Simulation summary

The (1 1 0) facet of Nb1 Ni1 Si1 (space group #216) (9.8 Å thick) was studied in PBE, where its density of electronic states g(E) within roughly 0.2 eV on either side of the Fermi level equals 0.413 states/eV per atom.

Within PBEsol, the neutral P vacancy (site 5 of 6) in B2 Ga3 In1 P6 (space group #156) (pure-element reservoirs, 36-atom supercell) is found to have a formation energy E_f of 2.8 eV.

Within r2SCAN, Ta substituting for Hf (site 1 of 2) in Hf4NbN5 (space group R-3m) (25% Ta) is found to have a density of electronic states g(E) within roughly 0.4 eV on either side of the Fermi level of 0.299 states/eV per atom.

Within PET-OMat-S (machine-learned potential), an In atom occupying a Sn lattice site in Ba2 O6 Sn1 Ti1 (space group #225) (substitution level 1/4) is found to have a ΔE_sub of 1.5 eV.

The (1 0 0) facet of theta-Al₂Cu (space group #140) (5.9 Å thick) was studied in LDA, where its ⟨dNN⟩ equals 2.455 angstrom, its distance between the top and bottom atomic planes of the slab equals 4.741 angstrom and its minimum atomic pair distance r_min equals 2.373 angstrom.

Within PBE+D3(BJ), a Cl atom occupying a S lattice site (site 3 of 3) in titanium trisulfide (space group #11) (8.33% Cl doping, +0.75% biaxial strain in the (001) plane) is found to have an a-axis length of 4.934 angstrom, a lattice parameter b of 3.400 angstrom, a unit-cell parameter c of 8.588 angstrom, an average nearest-neighbor distance at the doped site of 2.533 angstrom and a relative change in mean atomic volume of -0.526 %.

Within HSE06, Ge2 Hf1 O8 Zr1 (space group #119) is found to have a computed VBM–CBM gap of 5.8 eV.

Within r2SCAN, the (0 0 1) facet of sodium antimonite (space group #15) (6.6 Å thick) is found to have a computed VBM–CBM gap of 2.0 eV.

Within PBE, a Mg atom occupying a Sn lattice site (site 5 of 5) in Ge1 Si6 Sn5 (space group #156) (substitution level 1/15) is found to have a computed energy of the lowest unoccupied state relative to the highest occupied state of 0.000 eV.

Within WC, the (0 1 0) facet of Ca2 In1 (space group #62) (5.3 Å thick) (remark: doubtful: it includes the strain energy of another functional's geometry) is found to have an E_surf of 0.7 J/m2.

The (1 0 0) facet of Ce1 Co1 Fe1 Ge2 (space group #119) (6.0 Å thick) was studied in PBE (remark: doubtful), where its work function equals 3.8 eV.

ordered Na₀.₇₅Li₀.₂₅F (space group #221) was studied in PET-MAD-S 1.6 (machine-learned potential), where its volume per atom equals 11 Å3/atom.

Within PBEsol+D3(BJ), a two-dimensional crystal of aluminum monoselenide (space group #12) (1-layer-thick film) is found to have a hole effective mass (harmonic mean over directions) of 0.748 mₑ.

Within WC, the (001) surface of PdAu2 (space group I4/mmm) (12.1 Å film) (remark: doubtful: the k-mesh, or the interpolation on it, may be too coarse) is found to have a density of electronic states g(E) within roughly 0.2 eV on either side of the Fermi level of 0.420 states/eV per atom.

A two-dimensional crystal of titanium disulfide (space group #194) (2-layer slab) was studied in LDA, where its computed VBM–CBM gap equals 0.2 eV. Experiment gives TiS2 (P-3m1) a band gap of 1.0 eV (film, 1 layer, ARPES).

Al7 Ca2 Ga1 O14 (space group #1) was studied in PBE, where its volume per atom equals 13 Å3/atom.